First-principles data

r2SCAN run on α-gallium sesquioxide (remark: without LO-TO splitting) finished: top zone-centre optical mode = 700 1/cm; vs experiment: Ga2O3 (corundum, R-3c): highest zone-centre phonon 686.7 cm⁻¹ (film, Raman scattering)
PBEsol run on Zn4S3Se (space group Pmn2_1) (remark: without LO-TO splitting) finished: top zone-centre optical mode = 330 1/cm
PET-OMat-S (machine-learned potential) run on In7P2As3Sb2 (space group R3m) (remark: without LO-TO splitting) finished: top zone-centre optical mode = 291 1/cm
PBEsol run on In5NP2As2 (space group R3m), -2.4% biaxial strain in the (0001) plane (remark: without LO-TO splitting) finished: top zone-centre optical mode = 502 1/cm
PBEsol run on CaPtSiN (space group P4/nmm) (remark: without LO-TO splitting) finished: top zone-centre optical mode = 996 1/cm
r2SCAN run on hexagonal diyttrium dioxide sulfide (space group P-3m1) (remark: without LO-TO splitting) finished: top zone-centre optical mode = 468 1/cm
r2SCAN+D3(BJ) run on Ba2AsPS6 (space group R3) (remark: without LO-TO splitting) finished: top zone-centre optical mode = 618 1/cm
PET-MAD-S 1.6+D3(BJ) (machine-learned potential) run on Ba2PbSnO6 (space group C2/m) (remark: without LO-TO splitting) finished: top zone-centre optical mode = 704 1/cm
PET-OMAD-S (machine-learned potential) run on Mo2RhPt (space group P4/mmm) (remark: without LO-TO splitting) finished: top zone-centre optical mode = 201 1/cm
PBEsol run on AgCu3Al2 (space group P3m1) (remark: without LO-TO splitting) finished: top zone-centre optical mode = 312 1/cm
PBEsol run on BaRuRhP2 (space group I-4m2) (remark: without LO-TO splitting) finished: top zone-centre optical mode = 401 1/cm
HSE06 run on CsMg4Sb3 (space group P4/mmm), at 2 GPa (remark: without LO-TO splitting) finished: top zone-centre optical mode = 289 1/cm
MACE-MPA-0 (machine-learned potential) run on ZnV2Te4 (space group C2/m) (remark: without LO-TO splitting) finished: top zone-centre optical mode = 219 1/cm
PBEsol run on TiNi2 (space group Fd-3m) (remark: without LO-TO splitting) finished: top zone-centre optical mode = 420 1/cm
PBEsol run on AuCuAl2Se4 (space group I-4), +2.25% shear strain between [100] and [001] (remark: without LO-TO splitting) finished: top zone-centre optical mode = 360 1/cm
HSE06 run on Zr2N2Se (space group P6_3/mmc), -1% biaxial strain in the (0001) plane (remark: without LO-TO splitting) finished: top zone-centre optical mode = 658 1/cm